Simulation summary

B3PW91 predicts that InIrHfMg (space group F-43m) has a calculated bandgap energy of 1.63 eV.
PBEsol predicts that CoGaLa2O6 (space group R-3) (keeping the La2InGaO6 lattice) has a calculated bandgap energy of 0.00 eV.
r2SCANh predicts that CdZn3Se2STe (space group Cm) has a calculated bandgap energy of 1.31 eV.
DSH+SOC gives HfTiRuPtSb2 (space group Cc) (+2.4% uniaxial strain along [010]) a calculated bandgap energy of 1.27 eV.
WC gives CsRbSn2O3 (space group R-3m) (-2.4% biaxial strain in the (10-10) plane, other dimensions held) a calculated bandgap energy of 0.96 eV.
HSE06 gives MoV2N3 (space group R32) a calculated bandgap energy of 0.00 eV.
TASK predicts that ordered Mg0.25Hg0.25Zn0.5Se (space group P-4m2) (biaxially strained by -4.5% in the (001) plane, cell otherwise fixed) has a calculated bandgap energy of 2.21 eV.
MS0 predicts that Sn3In3Sr2BaH3 (space group R3) has a calculated bandgap energy of 0.46 eV.
rVV10 predicts that Ge2MnSe4 (space group R-3m) (pressure: 2 GPa) has a calculated bandgap energy of 0.00 eV.
RS-DDH predicts that calcium squarate (space group I41/amd) has a calculated bandgap energy of 7.08 eV.
DD-PBE0 gives ordered Cu2Sn0.5Si0.5S3 (space group Cm) ((001) in-plane biaxial strain of -3.6%) a calculated bandgap energy of 1.03 eV. When unstrained Cu2Sn0.5Si0.5S3 (alloy, Cc) is measured, the band gap is 1.4 eV.
HSE06 predicts that Al2Zn3O6 (space group R3m) has a calculated bandgap energy of 3.49 eV.
DD-r2SCANH gives GeTiO3 (space group R-3) a calculated bandgap energy of 2.33 eV.
r2SCAN predicts that Cd3Se2Te (space group P3m1) ((0001) in-plane biaxial strain of +1.5%) has a calculated bandgap energy of 0.63 eV.
LDA gives manganese telluride (space group Cmc21) (uniaxial strain ∥ [100]: +2.4%, transverse dimensions constant) a calculated bandgap energy of 1.25 eV. In experiments on unstrained MnTe (NiAs type, P63/mmc), the band gap is 1.3 eV.
HISS predicts that Ir3Co2Ti3 (space group P-62m) (uniaxially strained by -1.2% along [0001]) has a calculated bandgap energy of 0.00 eV.